Computed values

Within CHGNet 0.3.0+D3(BJ) (machine-learned potential), cubic perovskite lanthanum aluminium oxide (+3% axial strain along [110] at fixed cross-section) is found to have an E_strained − E_unstrained of 9.597 meV/atom and an applied uniaxial stress (σ > 0 for tension) of 9.403 GPa. palladium disulfide (PdS₂) in No. 61 (biaxially strained by -0.8% in the (001) plane) was studied in PBE+D3(BJ), where its cell volume per atom equals 18.2 Å3/atom. In experiments on unstrained PdS2 (Pbca), the volume is 18.99 Å³/atom (diffraction). Within PET-MAD-S 1.6 (machine-learned potential), CuGaSTe in No. 25 is found to have a cell volume per atom of 22.8 Å3/atom. CdB₂HfO₆ in No. 148 (biaxially strained by +1.6% in the (0001) plane) was studied in DFT-PBEsol, where its E_strained − E_unstrained equals 4.644 meV/atom and its mean in-plane stress σ_∥ (positive = tensile) equals 4.487 GPa. Within DFT-PBE, magnesium zinc oxide (MgZn₅O₆) in No. 157 is found to have a lattice parameter a of 5.686 Å, a cell length c of 5.277 Å, a ρ_calc of 5.027 g cm⁻³, an average nearest-neighbor distance of 1.995 Å, a shortest O nearest-neighbour distance of 1.986 Å and a longest O bond length in the first coordination shell of 2.014 Å. PdIn intermetallic in No. 221 (at a pressure of 10 GPa) was studied in DFT-PBE, where its D(E) averaged from about 0.2 eV below to about 0.2 eV above E_F equals 0.334 states/eV per atom and its average Fermi velocity equals 10.75 10⁵ m/s. Within DFT (LDA), metallic silver (Ag) in No. 166 (+3% axial strain along [11̄00] at fixed cross-section) is found to have a D(E) averaged from about 0.2 eV below to about 0.2 eV above E_F of 0.286 states/eV per atom, an average Fermi velocity of 13.13 10⁵ m/s and an applied uniaxial stress (σ > 0 for tension) of 5.019 GPa. Within WC, CoNi3 in R-3m (-0.5% uniaxial strain along [0001]) is found to have a calculated band gap of 0.00 eV.